Q: What does DFT (PBEsol) give for LaYLu2O6 (space group Pm, monoclinic) (uniaxial strain ε = +1% along [100])?
A: The CBM effective mass is 0.58 m₀.

Q: What does DFT (PBE) give for ScInN2 (space group R-3m, rhombohedral)?
A: The CBM effective mass is 0.72 m₀.

Q: What does DFT (PBEsol) give for ScInAl2N4 (space group P3m1, trigonal) (at p = 3 GPa) (remark: without LO-TO splitting)?
A: The ω_max(Γ) is 766 1/cm.

Task: estimate the PET-MAD-S 1.6 (machine-learned potential) result for GeSiCSn (space group P3m1, trigonal) (biaxially strained by +1.6% in the (0001) plane).
Answer: mean atomic volume 19.0 Å^3/atom

Task: estimate the PET-MAD-S 1.6 (machine-learned potential) result for CsAgFCl (space group P4/mmm).
Answer: lowest zone-centre optic mode frequency (negative when imaginary) -147.9 1/cm

Task: estimate the PBE+U result for NdHoNi2O6 (space group P4/mmm).
Answer: lattice parameter a 3.785 Å and c-axis lattice parameter 7.570 Å

Task: estimate the DFT-LDA result for NiSi2 (space group Fm-3m) (-0.8% biaxial strain in the (110) plane).
Answer: density 5.022 g/cm3, mean nearest-neighbour (NN) spacing 2.304 Å, distance from silicon to the closest atom in its first coordination shell 2.304 Å and maximum first-shell bond length around silicon 2.317 Å
Experiment gives unstrained NiSi2 (cubic, Fm-3m) a density of 4.83 g/cm³ (298 K).

Task: estimate the DFT-LDA result for SnAs2Se2Te2 (space group R3m).
Answer: mean atomic volume 25.2 Å^3/atom

Q: What does DFT (PBE) give for Ti6BSi2 (space group P-62m, hexagonal) (biaxially strained by +0.8% in the (0001) plane)?
A: The mean atomic volume is 14.8 Å^3/atom.
As measured, unstrained Ti6BSi2 (P-62m) has a volume of 14.86 Å³/atom (diffraction).

Task: estimate the PET-OMat-S (machine-learned potential) result for ScY2Al2N5 (space group C2/m, monoclinic).
Answer: mean atomic volume 12.1 Å^3/atom

Task: estimate the DFT (PBE) result for GeSc2Te4 (space group I-4m2, tetragonal) (remark: doubtful: the gap is so narrow that the bands may be inverted).
Answer: CBM effective mass 0.40 m₀

Task: estimate the DFT (PBE) result for a freestanding sheet of BiTeI (bismuth telluroiodide) (in-plane εxx = εyy = +1.5%).
Answer: computed band gap Eg 1.41 eV